Calculated properties

r2SCAN meta-GGA run on Ti3AlSi2 (Pnma) finished: ΔHf = -0.64 eV/atom
r²SCAN+rVV10 run on B2SO6 (Cc, no. 9) finished: mass per unit volume = 2.42 g cm⁻³, formation energy with respect to competing phases = 27 meV atom⁻¹, crystal binding energy relative to isolated atoms = 5.62 eV/atom
r2SCAN meta-GGA run on Eu3Al2Si3O12 (Ia-3d) finished: mass per unit volume = 5.83 g cm⁻³, formation energy with respect to competing phases = 58 meV atom⁻¹, crystal binding energy relative to isolated atoms = 6.27 eV/atom
r²SCAN+rVV10 run on PbS3 (P21/m, no. 11) finished: magnetic moment per atom = 0.00 μB per atom
r2SCAN meta-GGA run on Ba4LaIn2HfO10 (P4/mmm, no. 123), non-spin-polarized finished: mass per unit volume = 6.92 g cm⁻³, crystal binding energy relative to isolated atoms = 5.74 eV/atom
B3LYP run on CaCd11Zn11BeO24 (P1, no. 1) finished: ΔHf = -1.49 eV/atom
HSE06 hybrid DFT run on Cs3Sn2Cl7 (I4/mmm, no. 139) finished: calculated Eg = 1.76 eV
r2SCAN meta-GGA run on TmTi30C31 (R-3, no. 148) finished: shear modulus = 184 GPa, E = 445 GPa
r2SCAN meta-GGA run on NaCu6O8 (Fm-3m, no. 225) finished: shear modulus = 44 GPa, E = 121 GPa
HSE06 hybrid DFT run on Y6Zr3O13Cl2F2 (R-3m, no. 166) finished: calculated Eg = 3.74 eV
r2SCAN meta-GGA run on Ca2Mg3H2Si2O8 (P21/c, no. 14) finished: mass per unit volume = 2.82 g cm⁻³, formation energy with respect to competing phases = 13 meV atom⁻¹, crystal binding energy relative to isolated atoms = 5.40 eV/atom
r²SCAN, against HSE06's band edges run on CsGaSe2 (C2/c, no. 15), Ga-site Zn (Zn_Ga) finished: defect acceptor level above the valence band edge = 1.08 eV, deepest defect level measured from the nearest band edge = 1.08 eV
r2SCAN meta-GGA run on Li4Ca3Si2N6 (010) surface (C2/m, no. 12) finished: specific surface energy = 1.13 J/m²
r2SCAN meta-GGA run on La2YGa (P4/mmm, no. 123) finished: shear modulus = 31 GPa, E = 74 GPa
HSE06 hybrid DFT run on ordered Hg0.2Cd0.8Te (R3m, no. 160) finished: calculated direct gap Eg^dir = 1.03 eV, calculated Eg^SOC = 0.73 eV [experimental value: Hg0.2Cd0.8Te (alloy, F-43m): band gap 1.05 eV (300 K, optical transmission)]
HSE06 hybrid DFT run on FrCsS (P4/nmm) finished: calculated Eg = 2.58 eV
HSE06 hybrid DFT run on Hg2CdTe3 (Cc, no. 9) finished: calculated direct gap Eg^dir = 0.48 eV
r²SCAN+U, scaled to measurement run on CaZrTeO6 (P312, no. 149) finished: r²SCAN+U emission energy Eem of Mn²⁺ = 2.45 eV
r2SCAN meta-GGA run on Sc6Ti21C26 (100) surface (Fm-3m, no. 225) finished: specific surface energy = 1.63 J/m²
HSE06 hybrid DFT run on Ca2BiMnO6 (Cmc21, no. 36) finished: average volume per atom = 14.7 A^3/atom
r²SCAN+U run on Cu5GaGe5BO18 (P1) finished: bulk modulus K = 70 GPa
HSE06 hybrid DFT run on ordered Cd0.5Zn0.5S (I-42d, no. 122) finished: calculated Eg = 2.64 eV
GGA-PBEsol run on AcCuSb2 (101) surface (I4/mmm, no. 139) finished: electron work function = 4.16 eV
r²SCAN+rVV10 run on barium aluminum tantalate (Ba2AlTaO6) (Fm-3m, no. 225), (110) face (remark: about 2.8 eV less on a face of like energy) finished: semi-local DFT ionization potential (IP) = 6.59 eV, semi-local DFT electron affinity (EA) = 2.46 eV
r2SCAN meta-GGA run on La2BC (001) surface (P21/m, no. 11) finished: electron work function = 2.80 eV
r2SCAN meta-GGA run on Al7O9 (C2/m, no. 12) finished: average volume per atom = 10.3 A^3/atom
r²SCAN+rVV10 run on ordered In0.25Ga0.75Te (P21/c, no. 14) finished: mass per unit volume = 5.46 g cm⁻³, crystal binding energy relative to isolated atoms = 3.13 eV/atom
HSE06 hybrid DFT run on pyrochlore calcium pyroantimonate finished: calculated direct gap Eg^dir = 1.53 eV, mass per unit volume = 5.25 g cm⁻³, formation energy with respect to competing phases = 32 meV atom⁻¹
r2SCAN meta-GGA run on Sc12Co6Ge (Im-3) finished: ΔHf = -0.25 eV/atom
r2SCAN meta-GGA run on Sr12PdSn5O24 (2-21) surface (P-1, no. 2) finished: specific surface energy = 1.07 J/m²
r2SCAN meta-GGA run on ThRu3 (Pmma, no. 51) finished: bulk modulus K = 156 GPa
r2SCAN meta-GGA run on Be2PoTe (P-4m2, no. 115) finished: average volume per atom = 23.9 A^3/atom